## Na3WN3 [Cc], +1% biaxial strain in the (010) plane
PBE0@PBE results
calculated Eg^dir: 3.490 eV

## Mg7ZnO8 [P2/m], at 4.5 GPa
PBE+D3(BJ) results
calculated electronic band gap: 3.97 eV

## Na2LiAsO4 [P-6m2]
SevenNet-l3i5 (machine-learned potential) results
lowest q = 0 optical phonon frequency ν_opt (minus sign if imaginary): 95.41 cm⁻¹

## alpha-silicon nitride
r2SCAN+D3(BJ) results
remark: doubtful: it includes the strain energy of another functional's geometry
E_form: -1.38 eV atom⁻¹
experimental value: formation enthalpy -1.26 eV/atom (α)

## 2H-tungsten diselenide, -0.75% biaxial strain in the (0001) plane
rev-vdW-DF2 results
E_strained − E_unstrained: 1.662 meV/atom
⟨σ∥⟩ (tension positive): -1.713 GPa

## InGaS3 [C2/m], -1% biaxial strain in the (100) plane
GLLB-SC results
calculated Eg^dir: 1.970 eV
experimental value: unstrained InGaS3 (P61): band gap 2.73 eV (imaging spectroscopic ellipsometry)

## LiO4I [I41/a]
HSE06@PBE results
calculated electronic band gap: 4.15 eV

## Cd3Pb5O8 [Imm2]
HSE06@PBE results
calculated electronic band gap: 2.29 eV

## WMoO6 [P4mm]
DFT (PBE) results
atomic volume: 14.4 Å3/atom

## Sr2PbRuO6 [I4/m]
DFT (PBEsol) results
remark: doubtful: it includes the strain energy of another functional's geometry
E_form: -1.81 eV atom⁻¹

## KLiAu2S2 [Amm2], +1.6% biaxial strain in the (001) plane, other dimensions held
PET-MAD-S 1.6+D3(BJ) (machine-learned potential) results
remark: without LO-TO splitting
maximum zone-center phonon frequency (no LO-TO splitting): 336 cm⁻¹

## Al3Ga2P3As2 [R3m]
GFN1-xTB (tight binding) results
atomic volume: 22.0 Å3/atom

## LiInHf2O6 [R3], +1% uniaxial strain along [0001]
PBE0@PBE results
calculated electronic band gap: 6.50 eV

## orthorhombic chromium vanadate [Cmcm]
r2SCAN meta-GGA results
remark: not the ground state
largest local magnetic moment (spin contribution): 2.817 μ_B
experimental value: ordered moment 2.1 μB (powder, for Cr, 4.2 K, low-resolution neutron diffraction)

## Fe21In2B6 [Fm-3m]
DFT (PBE) results
largest local magnetic moment (spin contribution): 2.680 μ_B

## HfZrN2 [Pmmn]
DFT (PBE) results
unit-cell edge length a: 3.176 angstrom
lattice parameter b: 5.474 angstrom
unit cell dimension c: 5.503 angstrom
D_calc: 10.34 g/cc
mean nearest-neighbour distance: 2.276 angstrom

## Ce3TaO6Cl3 [P63/m], +2.4% biaxial strain in the (0001) plane
PET-OMat-S (machine-learned potential) results
E_strained − E_unstrained: 7.050 meV/atom
⟨σ∥⟩ (tension positive): 2.426 GPa

## Ba4CaO5 [I4/mmm]
SevenNet-0 (machine-learned potential) results
G_VRH: 30.37 GPa
E_VRH: 77.45 GPa
c11: 103.6 GPa
c12: 42.31 GPa
c13: 34.99 GPa
c33: 87.74 GPa

## RuCo4Si10 [R-3m], +3% uniaxial strain along [0001], other dimensions held
DFT (PBE) results
DOS within ~0.4 eV of EF: 0.378 states/eV per atom
E_strained − E_unstrained: 9.276 meV/atom
uniaxial stress (+ tensile, − compressive): 7.470 GPa

## AuGaSSe [R3m]
PET-OMat-S (machine-learned potential) results
remark: doubtful: it includes the strain energy of another functional's geometry
E_form: -0.06 eV atom⁻¹

## Li2MnSnS4 [I-42m]
MACE-MPA-0 (machine-learned potential) results
remark: without LO-TO splitting
maximum zone-center phonon frequency (no LO-TO splitting): 372 cm⁻¹

## tungsten disulfide (WS2) [P63/mmc], -2% biaxial strain in the (0001) plane
HSE06 hybrid DFT results
calculated Eg^dir: 2.752 eV
experimental value: unstrained WS2 (P63/mmc): smallest direct gap 2.0 eV (300 K, A exciton transition energy, exciton binding not added)

## Li5SbO [F-43m]
r2SCAN meta-GGA results
calculated Eg^dir: 1.294 eV

## Fe3Ag3Sb2 [P4mm]
DFT (PBE) results
DOS within ~0.2 eV of EF: 0.494 states/eV per atom
spin polarisation in the vicinity of the Fermi level: -13.49 %
largest local magnetic moment (spin contribution): 2.516 μ_B

## HfRu2VO8 [P-4m2]
PET-OMat-S (machine-learned potential) results
c44: 30.28 GPa
Poisson's ratio (Hill): 0.385
longitudinal sound velocity vl (polycrystalline): 6.022 km/s
transverse wave speed cT in a polycrystalline solid: 2.605 km/s
ΘD (elastic): 376.8 K

## GaAlPSb [R3m], -1.5% biaxial strain in the (10-10) plane
PET-OMat-S (machine-learned potential) results
atomic volume: 24.6 Å3/atom

## FePtPdNi [P2/m], +4.5% uniaxial strain along [100], other dimensions held
DFT (PBEsol) results
magnetic moment per atom: 1.12 μB/atom

## RbAlSiO4 [P63], +1.5% uniaxial strain along [11-20]
PET-OMAD-S+D3(BJ) (machine-learned potential) results
E_strained − E_unstrained: 0.847 meV/atom
uniaxial stress (+ tensile, − compressive): 1.251 GPa

## HfZr4N5 [R-3m]
DFT (PBE) results
unit-cell edge length a: 3.241 angstrom
unit cell dimension c: 39.72 angstrom
D_calc: 8.456 g/cc
mean nearest-neighbour distance: 2.280 angstrom
shortest Zr–neighbor distance in the first coordination shell: 2.288 angstrom
first-shell Zr bond distance (max.): 2.328 angstrom

## TiZrPTe2, sheet
rSCAN results
work function: 5.15 eV

## MgZnSi2O6 [R3]
DFT (PBE) results
orientationally averaged effective hole mass (harmonic average): 2.463 m₀

## WTaAl4 [Imma]
DFT (PBE) results
D_calc: 8.314 g/cc
mean nearest-neighbour distance: 2.706 angstrom
unit-cell edge length a: 3.964 angstrom
lattice parameter b: 3.974 angstrom
unit cell dimension c: 23.98 angstrom
mean W-site bond distance (CN = 12): 2.785 angstrom